Computed values

Calculations on AuCd-type NbPt with PET-OMAD-S (machine-learned potential) yield a volume of 15.9 Å³ per atom.
Calculations on Ba₃Sr₂CaSi₂Cl₄ [C2] with PET-OMat-S (machine-learned potential) yield a shear modulus (Hill average) of 13.31 GPa, a Young's modulus (Hill average) of 32.99 GPa, a highest zone-centre vibration of the computed cell of 238.6 cm⁻¹, an energy of mixing from Ba2SrSiCl2 and SrCa2SiCl2 in the Immm structure of 5.984 meV/atom, a Poisson's ratio (Hill average) of 0.240 and a longitudinal speed of sound in a polycrystal of 3.406 km/s.
With BEEF-vdW, we obtain for beta-krypton(II) fluoride a lowest optical phonon at the zone centre (negative if imaginary) of 36.33 cm⁻¹.
Calculations on LiBSiS4 [I-4] with GGA-PBEsol yield an elastic constant C13 of 42.25 GPa, an elastic constant C33 of 66.55 GPa, an elastic constant C44 of 37.38 GPa, a Poisson's ratio (Hill average) of 0.280, a longitudinal speed of sound in a polycrystal of 5.961 km/s and a transverse speed of sound in a polycrystal of 3.296 km/s.
With HISS, we obtain for Al₄BAs₅ [R3m] a calculated band gap of 1.40 eV.
Calculations on K₂Be₂PAs [P6̄m2] with LDA+SOC yield a hole mass (harmonic mean over directions) of 0.345 m_e.
Calculations on chalcopyrite magnesium silicon arsenide (-1% biaxial strain in the (110) plane) with sX-LDA yield a calculated band gap of 1.47 eV. When unstrained MgSiAs2 (I-42d) is measured, the optical gap is 1.83 eV (at an unstated temperature).
With rVV10, we obtain for Re₅S₆Se₄ [Cm] a formation energy of -0.29 eV per atom.